We ran HSE06 on YFe2CmO6 (Pmc21) and found that its maximum magnitude of the sphere-integrated Cm moment is 6.39 μB and its maximum absolute site-projected moment within Fe spheres is 3.98 μB. When Mn4(PO4)3 (Cc) is calculated with HSE06, the maximum absolute site-projected moment within Mn spheres is 4.28 μB. When Li2VF6 (P42/mnm) is calculated with HSE06, the maximum absolute site-projected moment within V spheres is 0.78 μB. We ran HSE06 on Ca2CrNb2O8 (P-1) and found that its maximum absolute site-projected moment within Cr spheres is 3.06 μB. We ran HSE06 on SrPdBr5 (C2/c) and found that its maximum absolute site-projected moment within Pd spheres is 0.38 μB. We ran HSE06 on LaMn7O12 (C2/m) and found that its maximum absolute site-projected moment within Mn spheres is 3.46 μB. Experiment gives LaMn7O12 (C2/m) an ordered moment of 3.86 μB (for Mn, the largest, on the A-site manganese, at 1.5 K, by neutron diffraction, on a powder). When Mn2P4O13 (P21/c) is calculated with HSE06, the maximum absolute site-projected moment within Mn spheres is 3.33 μB. We ran HSE06 on CsCuRhBr6 (C2) and found that its maximum absolute site-projected moment within Cu spheres is 0.61 μB.